Formula & Space group & Case & Functional & Remark & Result & measured \\
\hline
ordered Ge$_{0.75}$Sn$_{0.25}$(10$\bar{1}$0) & P$\bar{3}$m1, No. 164 & H-terminated 10.8 Å slab & hybrid DFT (HSE06) & - & ionisation energy 4.66 eV & - \\
Sb$_{3}$AsSe$_{3}$ & R3m, No. 160 & sulfur replacing arsenic, substituted fraction x = 1/4 & DFT (r2SCAN) & - & a-axis lattice constant 10.97 Å; c-axis lattice parameter 6.732 Å; average distance from the dopant site to its 3 nearest neighbors 2.329 Å; relative change in mean atomic volume -1.321 % & - \\
SnSiO4 & C2221 & neutral Si-on-Sn antisite, 24-atom cell, from the pure elements & DFT (PBE) & - & formation energy E$_{f}$ -4.47 eV & - \\
W$_{2}$MoGeSi$_{5}$ & P1, No. 1 & lead replacing germanium, substituted fraction x = 1/4 & DFT (PBE) & doubtful: it includes the strain energy of another functional's geometry & substitution energy 3.33 eV & - \\
Mg$_{3}$Sn$_{2}$SiN$_{6}$ & P31m, No. 157 & - & PET-OMat-S+D3(BJ) (machine-learned potential) & - & bulk modulus K 131 GPa & - \\
HfNBr & Pmmn & sheet, 1 layer & PET-OMAD-S+D3(BJ) (machine-learned potential) & - & cleaving energy 0.40 J m⁻² & - \\
rock-salt CsCl & - & - & PET-MAD-S 1.6 (machine-learned potential) & - & cell volume per atom 42.7 Å³/atom & volume = 43.24 Å³/atom (diffraction) \\
ordered HgSe$_{0.5}$Te$_{0.5}$(110) & Pmc2$_{1}$, No. 26 & 3.9 Å thick & PBE+D3(BJ) & - & surface energy γ 0.23 J m⁻² & - \\
Pt2GeSi & Pmma & (100) surface, 7.4 Å film & optB88-vdW & doubtful & E$_{vac}$ − E$_{F}$ 5.15 eV & - \\
Pd$_{3}$Hg & P6$_{3}$/mmc, No. 194 & - & PET-OMAD-S (machine-learned potential) & - & E$_{form}$ -0.16 eV atom⁻¹ & - \\
AgBiO$_{2}$ & Pmc2$_{1}$, No. 26 & - & DFT (PBEsol) & doubtful: it includes the strain energy of another functional's geometry & E$_{form}$ -0.66 eV atom⁻¹ & - \\
MnReSb$_{8}$ & P1, No. 1 & - & RPBE & doubtful: the cell and its end members may not have kept one structure & enthalpy of mixing ΔH$_{mix}$ from the P$\bar{1}$ end members ReSb$_{4}$ and MnSb$_{4}$ 21.99 meV per atom & - \\
Fe2Ni3 & - & (100) film, about 7 Å thick ({211} on the underlying cubic axes), with Pt for the outermost Fe & DFT (PBE) & - & E$_{vac}$ − E$_{F}$ 5.13 eV & - \\
PbSnSSe(11$\bar{2}$0) & P3m1, No. 156 & 6.2 Å thick & PET-OMAD-S (machine-learned potential) & - & surface energy γ 0.44 J m⁻² & - \\
ordered Cd$_{0.5}$Zn$_{0.5}$O(11$\bar{2}$0) & R3m, No. 160 & 5.1 Å thick & PBE+D3(BJ) & doubtful: it includes the strain energy of another functional's geometry & surface energy γ 0.93 J m⁻² & - \\
CoSn$_{2}$(101) & I4/mcm, No. 140 & 6.1 Å thick & DFT (PBEsol) & - & E$_{vac}$ − E$_{F}$ 4.33 eV & - \\
Mg3Ru2 & P4132 & (001) surface, 3.5 Å film & DFT (PBE) & - & surface energy γ 1.42 J m⁻² & - \\
SbVSe$_{4}$ & P2/m, No. 10 & 2D form, 2-layer & DFT (LDA) & doubtful: the cells may differ in a second way, such as a distortion that only some of them made, so their differences needn't come from the stated change & density of electronic states g(E) within roughly 0.2 eV on either side of the Fermi level 0.364 states/eV per atom; largest atomic spin magnetic moment 0.000 μ_B & - \\
ordered W$_{0.2}$Mo$_{0.8}$(010) & Fmmm, No. 69 & 6.7 Å thick & DFT (PBEsol) & - & average nearest-neighbor distance ⟨d$_{NN}$⟩ 2.655 Å; slab thickness between the outermost nuclei 4.303 Å; minimum interatomic distance 2.648 Å & - \\
AlInP2 & P-4m2 & - & GFN1-xTB (tight binding) & - & θ$_{D}$ from elastic constants 327.7 K & - \\
L12 MnNi$_{3}$ & Pm$\bar{3}$m, No. 221 & - & DFT (PBEsol) & - & magnetic moment 1.15 μB/atom & saturation moment per atom = 1.02 μB (atomically ordered) \\
rock-salt HfN & Fm-3m & neutral N interstitial, 32-atom cell, N-rich & PET-OMAD-S (machine-learned potential) & - & formation energy E$_{f}$ 3.19 eV & - \\
SrHfSb$_{2}$Te$_{2}$ & P4mm, No. 99 & indium replacing antimony, substituted fraction x = 1/8 & PET-OMat-S+D3(BJ) (machine-learned potential) & - & substitution energy 0.41 eV & - \\
Hf$_{4}$N$_{3}$ & R3m, No. 160 & zirconium replacing hafnium (site 2 of 4), doped with 6.25% zirconium & rev-vdW-DF2 & doubtful & density of electronic states g(E) within roughly 0.4 eV on either side of the Fermi level 0.422 states/eV per atom & - \\